Simulation summary

Cd3ZnSe2Te2 (P3m1), -4.5% uniaxial strain along [0001], other dimensions held by HSE06@PBE => computed lowest direct band-gap energy E_dir 0.890 eV
ordered In1.5Ga0.5O3 (R3), -2% biaxial strain in the (0001) plane by HSE06@PBE => computed energy band gap 2.79 eV
SnGe3S2Se2 (Pm) by rev-vdW-DF2 => smallest first-neighbour distance of tin 2.664 angstrom, first-shell Sn bond distance (max.) 2.760 angstrom
In3P2Sb (I-4m2), at 1.5 GPa by PBE+D4 => average volume per atom 28.0 Å³ per atom
Mo3TaS8 (P-6m2) by GGA-PBE (remark: doubtful: it includes the strain energy of another functional's geometry) => formation energy -0.90 eV atom⁻¹
FePt2Ni9 (P4/mmm), -2% uniaxial strain along [001] by PET-OMat-S (machine-learned potential) => energy difference ΔE with respect to the unstrained lattice 2.253 meV per atom, longitudinal stress in uniaxial tension (+) or compression (−) -2.988 GPa
CdH2O2 (P-3m1), +3% uniaxial strain along [11-20] by rev-vdW-DF2 => reciprocal of the direction-averaged inverse hole effective mass 1.184 m_0, energy difference ΔE with respect to the unstrained lattice 2.052 meV per atom, longitudinal stress in uniaxial tension (+) or compression (−) 2.349 GPa
Ag6ZnSn (Pmm2) by PET-MAD-S 1.6 (machine-learned potential) => average volume per atom 17.7 Å³ per atom
CrVP2 (P-3m1) by GGA-PBEsol => density 5.514 g cm⁻³, average nearest-neighbor distance 2.328 angstrom, a 3.051 angstrom, unit-cell parameter c 6.157 angstrom, average nearest-neighbor distance at the 6-coordinate P site 2.340 angstrom
TaW2N3 (R32) by optB88-vdW => density of states N(E) averaged over approximately EF ± 0.2 eV 0.469 states/eV per atom
WReS2Se2 (P-6m2), +0.8% biaxial strain in the (11-20) plane by LDA => density of states N(E) averaged over approximately EF ± 0.2 eV 0.380 states/eV per atom
B2 cobalt aluminide by SevenNet-0 (machine-learned potential) => polycrystalline P-wave velocity 6.911 km/s, vt (polycrystal) 3.495 km/s, Debye temperature (elastic) 514.8 K; vs measured: Debye temperature = 630 K (calorimetric, adiabatic low-temperature calorimetry)